Computed values

With PBEsol, we obtain for lithium at a substitutional site in platinum (1 in 27) a density of states within about 0.4 eV of the Fermi energy of 1.345 states/eV per atom.

Calculations on thallium metavanadate in Pbcm, #57 with r2SCAN yield a calculated bandgap of 3.11 eV.

Calculations on tin incorporated on the vanadium sublattice in alpha-vanadium pentoxide (12.5% Sn) with PBE+D3(BJ) yield a lattice constant a of 3.565 Å, a lattice parameter b of 12.15 Å, a cell length c of 4.155 Å, an average distance from the impurity site to the 5 nearest atoms of 2.047 Å and a per-atom volume change ΔV/V0 of -0.568 %.

Calculations on the (001) surface of CsGaS2-mC16 in C2/c (11.0 Å film) with PBE yield a mean nearest-neighbour (NN) spacing of 2.601 Å, a z_max − z_min of the slab's atomic positions of 10.05 Å and a shortest interatomic distance of 2.142 Å.

Calculations on a neutral nitrogen vacancy in Ta2CN in P3m1, #156 (36-atom cell) with r2SCAN yield an average displacement of first-nearest-neighbor atoms away from the defect site of -0.084 Å and a displacement d_max of the most displaced host atom of 0.304 Å.

With PBE, we obtain for ordered Sn0.5Si0.5O2 in Cmmm, #65 (remark: doubtful: it includes the strain energy of another functional's geometry) an E_form of -1.92 eV/atom.

With r2SCAN+rVV10, we obtain for bromine incorporated on the selenium sublattice (site 1 of 3) in ordered In0.5Ga0.5Se0.75Te0.25 in P1, #1 (under +1% of biaxial strain in the (100) plane (on the ordered crystal's own axes), 1 in 12) a substitutional energy of 0.80 eV.

With PBEsol, we obtain for IrSn2 in Fm-3m a lattice constant a of 6.346 Å, a mass per unit volume of 11.16 g/cc, a mean nearest-neighbour (NN) spacing of 2.748 Å and a shortest interatomic distance of 2.748 Å. When it is measured, a = 6.34 Å (fluorite, 298 K).

Calculations on a neutral boron vacancy in AlB2-type chromium diboride (24-atom cell) with PBEsol yield an average displacement of first-nearest-neighbor atoms away from the defect site of -0.058 Å and a displacement d_max of the most displaced host atom of 0.058 Å.

Calculations on the (001) surface of HfTiO4 in P2/c (5.1 Å film) with HSE06 yield an electron affinity (EA) of 2.61 eV.

With PBE, we obtain for SnGe2 in P-3m1, #164 a lattice constant a of 4.265 Å, a cell length c of 10.68 Å, a mass per unit volume of 5.208 g/cc, a mean nearest-neighbour (NN) spacing of 2.592 Å and a closest contact distance among atoms other than hydrogen of 2.512 Å.

With PBE, we obtain for HfTaSi in Fmmm, #69 a volume of 17.3 A^3/atom.

Calculations on a (10-11) slab of hexagonal diamond (carbon) (12.5 Å film, hydrogen-capped) with PET-OMAD-S (machine-learned potential) yield a surface energy γ relative to the bulk crystal and gas-phase H2 of -1.000 J/m2.

Calculations on the (11-20) BaCa2S3 surface in P-3m1, #164 (6.2 Å film) with HSE06@PBE yield a calculated minimum direct band gap of 2.534 eV.

Calculations on ordered In0.6Al0.2Ga0.2P in Cm, #8 with r2SCAN+rVV10 yield a calculated bandgap of 1.63 eV.

Calculations on NbP in I41md with r2SCAN yield a lattice constant a of 3.336 Å, a cell length c of 11.45 Å, a mass per unit volume of 6.457 g/cc, a mean nearest-neighbour (NN) spacing of 2.537 Å and a shortest interatomic distance of 2.537 Å. Experimentally, it has a = 3.33, c = 11.38 Å (NbAs type) and a density of 6.5 g/cm³ (tetragonal, 298 K).

Calculations on MnCo3Si4 in R3, #146 with PBEsol yield a net spin moment of 0.18 μ_B/atom.

With PBEsol, we obtain for güggenite (MgCu2O3) a lattice constant a of 4.021 Å, a lattice parameter b of 9.318 Å, a cell length c of 3.180 Å, a mass per unit volume of 5.558 g/cc, a mean nearest-neighbour (NN) spacing of 1.925 Å and a shortest interatomic distance of 1.890 Å. When MgCu2O3 (Pmmn) is measured, a = 4, b = 9.35, c = 3.19 Å (diffraction, on the paper's own axes).

Calculations on zirconium monosilicide in P63/mmc, #194 with PET-OMAD-S (machine-learned potential) yield a volume of 19.9 A^3/atom. In the lab, ZrSi (Cmcm) shows a volume of 17.49 Å³/atom (diffraction).

Calculations on MgAlInS4 in Imma, #74 with PBE yield a one-third of the trace of the high-frequency dielectric tensor of 5.986.

With r2SCAN, we obtain for oxygen incorporated on the fluorine sublattice in zinc hexafluorozirconate in Fm-3m, #225 (16.7% O) a lattice constant a of 8.094 Å, an average distance from the impurity site to the 2 nearest atoms of 2.017 Å and a per-atom volume change ΔV/V0 of 1.475 %.

Calculations on the (100) HfWO4 surface in Pmn21, #31 (6.1 Å film) with r2SCAN yield a calculated bandgap of 0.35 eV.

With LDA, we obtain for KCo2In9 in P6/mmm an E_form of -0.12 eV/atom.

With EAM (force field), we obtain for the (10-10) Mg5Pb surface in P-62m, #189 (14.5 Å film) a surface energy σ of 0.45 J/m2.